Computed values

Formula & Symmetry & Case & Method & Remark & Result & lab value \\
\hline
Bi2 Ca1 & Cmcm, no. 63 & - & DFT (PBEsol) & - & unit-cell edge length a 4.719 Å; cell length b 16.77 Å; lattice constant c 4.527 Å; density 8.494 g/cm^3; avg. NN distance r_NN 3.256 Å; separation of the closest pair of atoms 3.178 Å & a = 4.696, b = 17.081, c = 4.611 Å (orthorhombic ZrSi2 type, 300 K, powder XRD, on the paper's own axes) \\
In2 Se1 Te3 Zn1 & Cm, no. 8 & - & DFT (PBE) & doubtful: it includes the strain energy of another functional's geometry & formation enthalpy -0.43 eV/atom & - \\
Ag1 Cu1 Ni4 Sn2 & R-3m, no. 166 & +1.6% biaxial strain in the (0001) plane ({111} of the parent cubic lattice) & DFT (PBE) & - & electronic density of states near the Fermi level (within about 0.4 eV) 0.596 states/eV per atom & - \\
2H-carborundum & - & Si-site Al (Al_Si), site fraction 1/18 & DFT (PBE) & - & calculated max. energy gap near E_F 2.266 eV; calculated occupied-unoccupied gap 0.000 eV & undoped SiC (2H, P63mc): band gap 3.2 eV \\
Cd1 O3 Zn2 & P3m1, no. 156 & neutral Zn vacancy (V_Zn) (site 3 of 4), 48-atom supercell & PBE+rVV10L & doubtful: the moment doesn't fit the electron count, so bands are partly filled on this k-mesh & net spin magnetisation per cell 1.686 Bohr magnetons; largest atomic spin magnetic moment 0.263 Bohr magnetons & - \\
(110)-oriented ordered Hf0.5Ti0.5C surface & P4/mmm, no. 123 & 6.7 Å thick & DFT (PBE) & - & electronic density of states near the Fermi level (within about 0.2 eV) 0.201 states/eV per atom & - \\
(100)-oriented ordered Sn0.5Si0.5O2 surface & P-421m, no. 113 & 4.5 Å thick & DFT (PBEsol) & - & calculated E_gap 2.64 eV & - \\
Ge1 S1 Sn2 Te2 & P3m1, no. 156 & Ge-site Sb (Sb_Ge), site fraction 1/4 & DFT (PBE) & - & unit-cell edge length a 4.305 Å; lattice constant c 11.03 Å; mean dopant–neighbour distance over the 6 closest atoms 3.034 Å; relative variation of the volume per atom 1.601 % & - \\
(110)-oriented Ag1 Pb1 surface & Pm-3m, no. 221 & 15.5 Å thick & DFT (PBE) & - & electronic density of states near the Fermi level (within about 0.2 eV) 0.465 states/eV per atom & - \\
Mo5 Ta1 & P4/mmm, no. 123 & - & PW91 & - & cell volume per atom 16.2 Å^3/atom & - \\
(11-20)-oriented Li3 Sn1 Zn1 surface & R3m, no. 160 & 9.1 Å thick & SevenNet-0 (machine-learned potential) & - & γ_surf 0.53 J m-2 & - \\
Au2PbP2 & Cmcm & neutral Au vacancy (2-fold site), 30-atom cell, from the pure elements & PET-MAD-S 1.6 (machine-learned potential) & - & energy of formation 0.87 eV & - \\
Mo2 Nb2 W1 & I4/mmm, no. 139 & - & MACE-MPA-0 (machine-learned potential) & - & cell volume per atom 16.7 Å^3/atom & - \\
C1 Hf1 N1 W1 & P3m1, no. 156 & neutral C vacancy (V_C), 36-atom supercell & RPBE & - & electronic density of states near the Fermi level (within about 0.4 eV) 0.393 states/eV per atom & - \\
GeSi5N8 & Pm & B substituting for Si (site 1 of 5), 1 in 10 & DFT-LDA & doubtful & net spin magnetisation per cell 0.355 Bohr magnetons; largest atomic spin magnetic moment 0.101 Bohr magnetons & - \\
(11-20)-oriented wurtzite indium mononitride surface & P63mc, no. 186 & 3.5 Å thick & DFT (PBEsol) & - & avg. NN distance r_NN 2.051 Å; slab thickness between the outermost nuclei 1.841 Å; separation of the closest pair of atoms 2.051 Å & - \\
Ge3Si5 & R3m & neutral Ge vacancy (site 1 of 3), 32-atom cell, Si-rich & PET-OMat-S (machine-learned potential) & - & energy of formation 3.45 eV & - \\
SnGeBi4Te8 & Cm & sheet, 2 layers & SevenNet-l3i5+D3(BJ) (machine-learned potential) & - & cleavage energy E_cl 0.48 J m-2 & - \\
(100)-oriented Al4 Sr1 surface & I4/mmm, no. 139 & 4.5 Å thick & DFT (PBE) & - & work function Φ 3.73 eV & Al4 Sr1 (body-centred tetragonal, I4/mmm): work function 3.05 eV (film, (001) face, UPS secondary electron cutoff) \\
KScBr4 & Cmmm & (010) surface, 5.3 Å film & DFT (PBEsol) & - & γ_surf 0.07 J m-2 & - \\
ordered InTe0.5Se0.5 & R3m, no. 160 & - & PBE+D3(BJ) & - & cell volume per atom 32.1 Å^3/atom & - \\
In2 N7 S1 Sc2 Y4 & Imm2, no. 44 & two widely spaced dopants & r2SCAN meta-GGA & - & calculated occupied-unoccupied gap 0.000 eV & - \\
GeS (germanium(II) sulfide) & R3m, no. 160 & (11-20) facet, 3.8 Å thick & DFT (PBEsol) & - & valence band maximum below the vacuum level 4.95 eV & GeS (orthorhombic (GeS-type, Pnma)): ionisation energy 5.7 eV (photoemission) \\
Cd4MnTe5 & I-4 & - & DFT (PBEsol) & - & calculated max. energy gap near E_F 0.540 eV; calculated occupied-unoccupied gap 0.540 eV & Cd0.8Mn0.2Te (alloy, F-43m): band gap 1.9 eV (0 K, band-edge photoluminescence) \\
Bi3 Ge2 Sb1 Te8 & Pm, no. 6 & - & rev-vdW-DF2 & - & formation enthalpy -0.17 eV/atom & - \\
spinel CdAl2O4 & Fd-3m & - & r2SCAN meta-GGA & - & cell volume per atom 10.5 Å^3/atom & - \\
Pb2TeSe & Cm & - & r2SCAN meta-GGA & - & formation enthalpy -0.54 eV/atom & - \\
Ca1 F4 Pb1 & P21/m, no. 11 & F-site O (O_F) (site 1 of 4), O doping level: 12.5% & DFT (PBEsol) & - & lattice constant c 7.390 Å; mean dopant–neighbour distance over the 3 closest atoms 2.308 Å; relative variation of the volume per atom -2.604 % & - \\
ordered Hf0.5Ti0.5O2 & I41/amd, no. 141 & - & DFT (PBE) & - & mean high-frequency relative permittivity 4.960 & - \\
(010)-oriented Hg2 Te3 Zn1 surface & Imm2, no. 44 & 20.6 Å thick & PET-OMat-S (machine-learned potential) & - & γ_surf 0.10 J m-2 & - \\
Al5 As6 Ga1 In2 N2 & Cm, no. 8 & - & PET-OMAD-S (machine-learned potential) & - & VRH shear modulus G 39.09 GPa; Hill-averaged Young's modulus 100.3 GPa; frequency of the highest optical mode at Γ in the computed cell 661.2 cm-1; mixing energy relative to InGa3NAs3 and InAl3NAs3 in the Pmm2 structure 9.522 meV atom⁻¹ & - \\
rock-salt HfC & Fm-3m & (001) surface, 9.3 Å film & r2SCAN+SOC & - & work function Φ 3.92 eV & HfC (Fm-3m): work function 4.63 eV \\